Compound; Symmetry; Case; Functional; Mean atomic volume [Å^3/atom]; measured
rutile TiO₂; P4₂/mnm, tetragonal; ε_biax = -1.5% in the (100) plane; PBE; 10.5; unstrained TiO2 (P42/mnm): volume 10.41 Å³/atom (diffraction)
PbHfO₃; P4mm, tetragonal; -; r2SCAN; 14.3; PbHfO3 (Pbam): volume 14.10 Å³/atom (100 K, diffraction)
Na4Br3Cl; Pm-3m; at 2 GPa; PBEsol; 23.4; -
ordered In₀.₅Ga₀.₂₅Al₀.₂₅P; P1, triclinic; ordering with P1 symmetry, 58% of pairs unlike; SevenNet-l3i5+D3(BJ) (machine-learned potential); 22.8; -
rock-salt InN; -; -; LDA; 12.4; InN (P63mc): volume 15.39 Å³/atom (diffraction)
SnC; P6₃/mmc, hexagonal; -; PBE+D3(BJ); 22.2; -
CuGaS₂; P4/mmm, tetragonal; -2.4% [001] uniaxial strain; PBE+D3(BJ); 15.3; unstrained CuGaS2 (I-42d): volume 18.72 Å³/atom (diffraction)
LiGaO₂; P4mm, tetragonal; -; r2SCAN+rVV10; 12.9; LiGaO2 (Pna21): volume 10.75 Å³/atom (diffraction)
Sr₂TiSnO₆; P4/mmm, tetragonal; -; WC; 12.8; -
MgO; -; ε_biax = +1.2% in the (111) plane; PBE; 9.8; unstrained MgO (Fm-3m): volume 9.44 Å³/atom (diffraction)
HfSiO₄; F-43m, cubic; -; optB86b-vdW; 23.2; HfSiO4 (I41/amd): volume 10.73 Å³/atom (diffraction)
15R-ZnS; -; at p = 6 GPa; PBEsol; 18.0; ZnS (15-layer polytype, R3m) at ambient pressure: volume 19.85 Å³/atom (diffraction)
SrLaFe₂O₆; P4/mmm, tetragonal; antiferromagnetic order between adjacent (001) planes; PBEsol; 11.1; -
ordered Zn₀.₇₅Cd₀.₂₅S₀.₅Se₀.₂₅Te₀.₂₅; Cm, monoclinic; -; PET-OMAD-S (machine-learned potential); 23.4; -
K2AgI3; P-3m1; -; LDA; 34.0; K2AgI3 (Pnma): volume 38.47 Å³/atom (diffraction)
ordered ZnS₀.₅Se₀.₅; P-4m2, tetragonal; ε_biax = +2% in the (001) plane; Stillinger-Weber (force field); 21.9; -
beta-HGaO₂; -; -; r2SCAN; 7.9; HGaO2 (Pnma): volume 8.21 Å³/atom (303 K, diffraction)
Hf₂Si₄CGe₅; P3m1, trigonal; -; r2SCAN; 19.0; -
Pd; Fm-3m; -3% biaxial strain in the (001) plane; MEAM (force field); 14.5; unstrained Pd (Fm-3m): volume 14.75 Å³/atom (diffraction)
GaAl₂PAs₂; P3m1, trigonal; ε_biax = +0.75% in the (0001) plane; GFN1-xTB (tight binding); 22.3; -
GaAlO₃; Cm, monoclinic; ε_biax = -2% in the (010) plane; PBE; 10.0; -
NbW₂PdSi₅; Cm, monoclinic; -; rev-vdW-DF2; 14.5; -
ordered Mg₀.₇₅Zn₀.₂₅O; Pmm2, orthorhombic; ε_biax = +1.5% in the (010) plane; rigid-ion Morse (force field); 11.4; -
K₂BaGeO₄; I-4, tetragonal; at p = 6 GPa; PBEsol; 16.8; -